First-principles data

r2SCAN run on ThPt2Ge2 (P4/nmm), biaxial ε∥ = -1%, (001) plane finished: average DOS within approximately ±0.2 eV of the Fermi level = 0.361 states/eV per atom, avg. in-plane stress (+ = tension) = -1.475 GPa
PET-OMat-S+D3(BJ) (machine-learned potential) run on Ta2Mo2O11 (R-3m), uniaxial strain ε = +1.5% along [11-20] finished: strain energy per atom = 1.273 meV/atom, uniaxial stress (tension positive) = 1.726 GPa
PBE run on ordered W0.75Mo0.25Si2 (C2/m), under 4 GPa pressure finished: average DOS within approximately ±0.4 eV of the Fermi level = 0.131 states/eV per atom
r2SCAN+rVV10 run on PtSn3S7Se (P3m1) finished: heat of formation = -0.5 eV/atom
PBEsol run on TiNbGeSi3 (C2), uniaxial strain ε = -0.5% along [100] finished: DOS(EF) = 0.259 states/eV per atom, strain energy per atom = 0.397 meV/atom, uniaxial stress (tension positive) = -1.660 GPa
r2SCAN run on ordered Si0.5Ge0.5 (Amm2) finished: V/N = 21 Å3/atom
PBEsol run on MnFe2 (Cmme), biaxial ε∥ = +2.4%, (100) plane finished: V/N = 11 Å3/atom
MACE-MPA-0 (machine-learned potential) run on NaCl-type CdS finished: bulk modulus K = 71 GPa; vs expt.: CdS (P63mc): bulk modulus 62 GPa
PBEsol run on HfZrTiN3 (C2/c) finished: theoretical band-gap energy = 0.0 eV
PET-OMAD-S (machine-learned potential) run on GaAlNAs (Pmm2), uniaxial strain ε = -2% along [001] finished: V/N = 16 Å3/atom
PBE run on FePtPdNi (Pmmm), under 16 GPa pressure finished: lattice parameter a = 3.580 Å, unit cell dimension b = 3.761 Å, length of lattice vector c = 3.782 Å, crystal density = 13.57 g cm⁻³, mean distance to the closest neighbouring atom = 2.596 Å, minimum first-shell coordination distance d_min of Ni = 2.596 Å
PBE run on SiO2 (Cm) finished: V/N = 19 Å3/atom; vs expt.: volume 18.43 Å³/atom (298 K, diffraction)